First-principles data

When NaCl-type sodium iodide is calculated with DFT-PBE, the elastic constant C33 is 29.6 GPa, the elastic constant C44 is 7.0 GPa and the elastic constant C66 is 7.0 GPa. Experiment gives it a C44 of 7.37 GPa (single crystal, 293 K, ultrasonic).
We ran DFT-r2SCAN on LiEuPSe4 (Ama2) and found that its mean atomic volume is 26 Å3/atom.
We ran PBE0 on rock-salt AgCl (Fm-3m) and found that its formation energy per atom is -0.6 eV per atom. As measured, it has a formation enthalpy of -127 kJ/mol, or -0.6581 eV/atom (cubic, 298 K).
When rutile iron(II) fluoride is calculated with DFT-PBEsol (remark: in its own antiferromagnetic order), the net magnetization is 0.0 μB per atom. Experimentally, FeF2 (amorphous) has a saturation moment per atom of 1.3 μB (film, approximate; saturated at high field, below 21 K, magnetization).
When tetragonal RhSn2 (I4/mcm) is calculated with r2SCAN+D4, the a-axis length is 6.412 Å and the cell length c is 5.686 Å. Experiment gives it a = 6.4, c = 5.64 Å (C16, above 500 C form).
When SmPd2Al3 (P6/mmm) is calculated with BEEF-vdW, the longitudinal velocity of sound is 5.30 km s⁻¹, the shear wave velocity is 2.98 km s⁻¹ and the Debye temp. is 374 K.
We ran rev-vdW-DF2 on 2H-tungsten diselenide (remark: without LO-TO splitting) and found that its maximum zone-center phonon frequency (no LO-TO splitting) is 300 1/cm. Experimentally, WSe2 (P63/mmc) has a highest zone-centre phonon of 310 cm⁻¹ (resonant Raman scattering).
When triclinic Ce6Si4S17 (P-1) is calculated with RPBE, the a-axis length is 9.161 Å, the unit cell dimension b is 10.233 Å, the cell length c is 14.645 Å, the angle between the b and c axes is 82.21 °, the β is 86.28 ° and the γ is 88.96 °.
We ran r2SCAN+rVV10, corrected for spin-orbit coupling on half-Heusler TiNiSb and found that its calculated energy band gap is 0.0 eV.
When L10 PtHg is calculated with AM05, the formation energy per atom is 0.0 eV per atom.
We ran revPBE+D3 on monoclinic Bi2Hg3S2Cl8 (C2/m) and found that its calculated minimum direct energy gap is 3.08 eV. Measurements on Bi2Hg3S2Cl8 (C2/m) find a band gap of 3.26 eV (optical measurement).
We ran DFT-PBEsol on pyrite iron disulfide (Pa-3) and found that its elastic constant C33 is 458 GPa, its elastic constant C44 is 126 GPa and its elastic constant C66 is 126 GPa. As measured, it has a C44 of 105.2 GPa (pyrite, single crystal, 298 K).
When LBO (LiB3O5) (Pna21) is calculated with BEEF-vdW, the a-axis length is 8.508 Å, the unit cell dimension b is 7.403 Å and the cell length c is 5.259 Å. Experimentally, it has a = 8.511, b = 7.411, c = 5.173 Å (298 K, diffraction, on the paper's own axes).
When orthorhombic Ba5In4Te4S7 (Imm2) (structure relaxed with r2SCAN+rVV10) is calculated with evGW0, the calculated minimum direct energy gap is 2.71 eV. Experiment gives it a band gap of 2.13 eV (optical absorption edge).
We ran optB88-vdW on orthorhombic KV4O10 (Cmcm) and found that its a-axis length is 3.667 Å, its unit cell dimension b is 11.504 Å and its cell length c is 18.918 Å. Experiment gives it a = 3.678, b = 11.612, c = 18.633 Å (diffraction, on the paper's own axes).
We ran r2SCANh on cubic GaV4S8 (F-43m) and found that its V spin moment is 1.63 Bohr magnetons. Experiment gives GaV4S8 (R3m) an ordered moment of 0.3 μB (for V, the larger of two sites' moments, at 1.5 K, by neutron diffraction, on a powder).